## ordered PbSi0.25Ge0.75 (space group P3m1, No. 156), -0.75% (10-10) biaxial strain
r²SCAN results
atomic volume: 31.0 Å³/atom

## ZrPdSi (space group F-43m, No. 216)
WC results
calculated electronic band gap: 0.86 eV

## iron palladium (space group I41/amd, No. 141), +1% (001) biaxial strain
r²SCAN results
electronic DOS in a window of about ±0.2 eV centered on the Fermi energy: 0.900 states/eV per atom
mean Fermi velocity ⟨v_F⟩: 3.164 10⁵ m/s
spin polarization ratio near the Fermi energy: -72.22 %
maximum spin magnetic moment on a single atom: 3.277 μB
strain-induced change in total energy: 1.478 meV atom⁻¹
average in-plane stress (tensile positive): 1.831 GPa
lab value: unstrained FePd (CuAu (L1_0) type, ordered, P4/mmm): ordered moment 2.9 μB (for Fe, extrapolated to 0 K, neutron diffraction and magnetization)

## CsLiS (space group R-3m)
r²SCAN results
CBM effective mass: 0.49 m_0

## IrPt3 (space group Pm-3m, No. 221)
AM05 results
atomic volume: 14.7 Å³/atom

## MgPbCdZnTe4 (space group P2/m)
r²SCAN results
min. optical phonon freq. at Γ (imag. as negative): -65.94 1/cm

## BaMgAsBr (space group P4/nmm, No. 129), -2% (110) biaxial strain
DD-r2SCANH+SOC results
calculated minimum direct band gap: 2.370 eV

## Ag6TeO6 (space group R-3)
MACE-MPA-0 (machine-learned potential) results
G_VRH: 13.86 GPa
VRH Young's modulus: 38.14 GPa
c11: 81.23 GPa
c12: 40.76 GPa
c13: 44.25 GPa
c33: 52.87 GPa

## cubic barium difluoride, relaxed from the fluorite structure
AFQMC results
atomic volume: 19.7 Å³/atom
lab value: volume 19.86 Å³/atom (diffraction)

## Sr2AgAuO4 (space group C2/m, No. 12)
r²SCAN results
average distance from Sr to its 6 nearest neighbors: 2.565 Å

## CaPtAs2O8 (space group C2/m, No. 12), +2% (001) biaxial strain, out-of-plane dimension fixed
r²SCAN results
mean NN distance: 1.774 Å
maximum first-shell bond length around oxygen: 1.743 Å

## SrPtWO6 (space group P312)
TASK results
calculated electronic band gap: 2.51 eV

## Hf2MoC3 (space group P-3m1, No. 164)
r²SCAN results
electronic DOS in a window of about ±0.2 eV centered on the Fermi energy: 0.213 states/eV per atom
direction-averaged Drude plasma frequency: 3.073 eV
Drude ħω_p (ab-plane component): 3.127 eV
ħω_p,c: 2.962 eV
ρ_0λ averaged over transport directions: 25.18 10⁻¹⁶ Ω m²
basal-plane ρλ: 23.25 10⁻¹⁶ Ω m²

## SrNiCuSi (space group R3m)
rVV10 results
electronic DOS in a window of about ±0.2 eV centered on the Fermi energy: 0.487 states/eV per atom
mean Fermi velocity ⟨v_F⟩: 5.418 10⁵ m/s

## MoNi2 (space group Fd-3m, No. 227)
HSE results
remark: doubtful: a missing or small moment may come from starting with too little spin, or none
bulk modulus B: 266 GPa

## HfZrAl (space group Pm, No. 6)
PET-OMat-S (machine-learned potential) results
Γ-point frequency of the computational cell's topmost phonon branch: 303.4 1/cm
energy of mixing ΔE_mix (reference states: Zr2Al and Hf2Al, both in space group P-62m): 11.34 meV atom⁻¹

## PbCd2S3 (space group Imm2), +4.5% uniaxial strain along [001]
HSE results
calculated electronic band gap: 2.46 eV

## BaPdInGa (space group R3m, No. 160)
HSE results
elastic Debye temperature θ_D: 197.0 K

## MgZn3O4 (space group P-43m)
r²SCAN results
lattice parameter along the a axis: 4.553 Å
D_calc: 5.005 g cm⁻³
mean NN distance: 1.966 Å

## Ba2Sb3AsBi2 (space group P1, No. 1)
GGA-PBEsol results
enthalpy of formation: -0.48 eV per atom

## SrPbSe2 (space group R-3m, No. 166)
HLE17 results
calculated minimum direct band gap: 2.271 eV

## InAl4P4Sb (space group R3m, No. 160)
GGA-PBEsol results
calculated electronic band gap: 0.19 eV

## TiV2CN2 (space group P3m1)
GGA-PBEsol results
remark: without LO-TO splitting
highest Γ-point phonon frequency: 702 1/cm

## LiZrIrSn (space group F-43m, No. 216)
vdW-DF-cx results
min. optical phonon freq. at Γ (imag. as negative): 157.1 1/cm